In₂AlP₂As in P3m1, +3% biaxial strain in the (0001) plane
functional: GW (G0W0@PBE)
theoretical smallest direct gap: 0.888 eV

Ni₄Cd₃Si₃ in Pm
functional: DFT-PBEsol
volume per atom: 14.5 Å³ per atom

AlBNAs in P6̄m2
functional: PBE+D3(BJ)
remark: doubtful
Voigt–Reuss–Hill shear modulus: 48.95 GPa
Hill-averaged Young's modulus: 122.1 GPa
elastic stiffness coefficient c11: 412.6 GPa
elastic stiffness coefficient c12: 151.1 GPa
elastic stiffness coefficient c13: 2.78 GPa
elastic stiffness coefficient c33: 33.47 GPa

NbW₃C₂N₂ in Pmm2, +1% biaxial strain in the (001) plane
functional: DFT-PBEsol
average DOS within approximately ±0.2 eV of the Fermi level: 0.234 states/eV per atom
strain energy per atom: 5.466 meV atom⁻¹
average of the two in-plane principal stresses (tension taken as positive): 8.531 GPa

Nb₂CuAl in Pmmm, -1% biaxial strain in the (001) plane
functional: DFT-r2SCAN
cell length a: 2.806 Å
b-axis length: 3.969 Å
lattice constant c: 5.593 Å
ρ: 7.365 g/cc
mean nearest-neighbour (NN) spacing: 2.768 Å
minimum first-shell coordination distance d_min of Cu: 2.790 Å

PbO-type iron selenide, on the lattice of FeTe
functional: r2SCAN+rVV10
average DOS within approximately ±0.2 eV of the Fermi level: 0.746 states/eV per atom
Fermi velocity averaged over the Fermi surface: 2.381 10⁵ m/s

CsRbGeI₆ in F4̄3m, on the lattice of CsRbSnI6
functional: DFT-HSE06
theoretical smallest direct gap: 0.259 eV

CrSBr in Pmmn, -1.6% uniaxial strain along [001]
functional: LDA (VWN)
net spin moment: 1.00 μ_B/atom
measured: unstrained CrSBr (orthorhombic layered van der Waals, Pmmn): saturation moment per atom 0.9167 μB (single crystal, in a saturating field, magnetization)